DFT-r2SCAN gives the (100) surface of Si2CGe [Pmn21] (5.0 Å film) a work function of 5.16 eV.
PBE+U predicts that HfTiSi2O8 [Immm] (remark: doubtful: it includes the strain energy of another functional's geometry) has an energy of mixing from TiSiO4 and HfSiO4 in the Cmmm structure of 6.822 meV/atom.
PW91 predicts that an ultrathin sheet of Bi3SbTe6 has an electron affinity of 4.56 eV.
DFT (LDA) gives a (100)-oriented film of TaW (about 11 Å thick) a lattice constant a of 4.466 Å, a lattice constant b of 4.542 Å, a mean distance to the nearest neighbour of 2.674 Å and a height between the outermost atoms of 9.426 Å.
PBE+D4 gives neutral Ga on the S site (GaS) in trigonal ordered GaSe0.75S0.25 [#156] (under -2.4% of biaxial strain in the (0001) plane, 32-atom cell) (remark: doubtful: the moment doesn't fit the electron count, so bands are partly filled on this k-mesh) a net spin moment of the cell of 0.776 μB and a largest spin moment on one atom of 0.260 μB.
DFT-PBE predicts that a sheet of WS2 [P63/mmc] (2 layers) has an ionization energy of 5.12 eV. Experiment gives WS2 (R3m) an ionisation energy of 5.74 eV (film, 1 layer).
DFT-PBEsol gives tetragonal Th4O4SeS3 [#107] an energy of formation of -3.08 eV/atom.
DFT-PBEsol gives a (110) slab of monoclinic Mo6C5 [#12] (8.8 Å film) a theoretical band gap of 0.00 eV.
DFT-PBEsol predicts that trigonal Nb2CN [#156] (remark: doubtful) has a mean Fermi velocity of 3.348 10⁵ m/s.
DFT-PBE predicts that Si-site Sb (SbSi) (9-fold site) in trigonal Pt2Si [#157] (1 in 9) (remark: doubtful: it includes the strain energy of another functional's geometry) has a substitution energy of 2.46 eV.
DFT-PBEsol gives tetragonal SnSi2 [#141] a lattice constant a of 4.092 Å, a lattice constant c of 17.48 Å, a density of 3.967 g/cm³, a mean distance to the nearest neighbour of 2.459 Å and a shortest distance between two atoms other than H of 2.403 Å.
DFT-PBE gives a (100) slab of orthorhombic TiMo [#65] (11.1 Å film) a surface energy of 2.44 J/m2.